| Crystal | Space group | Case | expt. | Method | Remark | Result |
|---|---|---|---|---|---|---|
| barium manganese arsenide | I4/mmm | at the r2SCAN geometry | band gap = 0.86 eV (single crystal, infrared transmission) | G0W0@r²SCAN+U | - | calculated band-gap energy 1.0 eV |
| γ-copper(I) iodide | F-43m | - | C11 = 45.1 GPa (sphalerite), C12 = 30.7 GPa (sphalerite) | r²SCANh | - | rigidity modulus μ of the isotropic aggregate 15.4 GPa; orientation-averaged Young's modulus 41.2 GPa; Poisson's ratio (polycrystalline average) 0.336; elastic constant C11 53.8 GPa; elastic constant C12 36.0 GPa; elastic constant C13 36.0 GPa |
| B19 TiPt | Pmma | - | a = 4.55 Å (powder, X-ray diffraction, on the paper's own axes) | RPBE | - | cell parameter a 4.663 angstrom; b-axis length 2.795 angstrom; c-axis lattice parameter 4.914 angstrom |
| LiBaB9O15 | R-3c | - | - | DFT-PBE | - | formation energy -2.5 eV/atom |
| thulium phosphate | I41/amd | - | volume = 11.62 Å³/atom (diffraction) | rVV10 | - | average volume per atom 12 Å^3/atom |
| NaYbP2S6 | P-1 | - | - | DFT-PBE | - | average volume per atom 23 Å^3/atom |
| Ba2B10O17 | P-1 | - | - | B3LYP | it relaxed far from the starting structure | cell parameter a 6.798 angstrom; b-axis length 10.176 angstrom; c-axis lattice parameter 10.296 angstrom; α 75.04 deg; angle β between lattice vectors a and c 82.41 deg; angle between the a and b axes 71.97 deg |
| strontium digermanide | P-3m1 | - | - | DFT-PBEsol | - | formation energy -0.5 eV/atom |
| hP12-tungsten diboride | P63/mmc | - | - | SCAN | - | elastic constant C33 692 GPa; elastic constant C44 229 GPa; elastic constant C66 234 GPa |
| WNa3O4Cl | P4/nmm | - | - | r²SCAN0 | - | calculated smallest valence-to-conduction band separation at the same k-point 7.48 eV |
| spinel zinc chromite | - | - | - | BLYP | - | elastic constant C33 244 GPa; elastic constant C44 78.8 GPa; elastic constant C66 78.8 GPa |
| Sr2(VO)3(SeO3)5 | Pnma | - | - | PBE+D3 | in its own antiferromagnetic order | net magnetization 0.0 Bohr magnetons per atom |
| silver iodate | Pca21 | r2SCAN+rVV10 optimized structure | band gap = 3.4 eV (approximate value) | an optimally tuned hybrid with spin-orbit coupling | - | calculated smallest valence-to-conduction band separation at the same k-point 5.24 eV |
| BeAl2O4 | Pnma | - | formation enthalpy = -2298.5 kJ/mol, or -3.4032 eV/atom (chrysoberyl, 298 K) | optB88-vdW | - | formation energy -3.3 eV/atom |
| Heusler InHfPd2 | - | - | - | DFT-PBE | - | formation energy -0.7 eV/atom |
| In2Zn3S6 | P3m1 | r2SCAN+rVV10 optimized structure | band gap = 2.8 eV (optical absorption) | HLE17 | - | calculated smallest valence-to-conduction band separation at the same k-point 0.26 eV |
| NbAlCa2O6 | P21/c | - | - | BLYP | - | high-frequency dielectric constant 4.51 |
| Ti3GeC2 | P63/mmc | - | a = 3.09, c = 17.764 Å (powder X-ray diffraction) | vdW-DF3-opt2 | - | cell parameter a 3.081 angstrom; c-axis lattice parameter 17.750 angstrom |
| ZrCuRbS3 | Cmcm | at the r2SCAN geometry | band gap = 1.44 eV (diffuse reflectance) | r²SCAN with spin-orbit coupling | - | calculated smallest valence-to-conduction band separation at the same k-point 0.84 eV |
| rocksalt terbium nitride | - | - | formation enthalpy = -332 kJ/mol (rock salt) | B3LYP | - | formation energy -1.8 eV/atom |
| InHg7S6Cl5 | P-1 | - | - | DFT (LDA) | - | cell parameter a 7.243 angstrom; b-axis length 10.139 angstrom; c-axis lattice parameter 13.481 angstrom; α 108.25 deg; angle β between lattice vectors a and c 104.08 deg; angle between the a and b axes 94.27 deg |
| σ-Ta2Al | P42/mnm | - | a = 9.828, c = 5.232 Å (Nb2Al type) | RPBE | - | cell parameter a 10.001 angstrom; c-axis lattice parameter 5.249 angstrom |
| spinel zinc manganite | - | - | - | B3LYP | - | spin moment at the Mn site 3.28 Bohr magnetons |
| orthorhombic La4310 | Cmce | - | - | BLYP | - | formation energy -2.4 eV/atom |